r2SCAN gives ScRh3 (Pm-3m) a formation energy of -0.66 eV/atom. In the lab, ScRh3 (Pm-3m) shows a formation enthalpy of -207 kJ/mol (give or take 0.015, by direct synthesis calorimetry).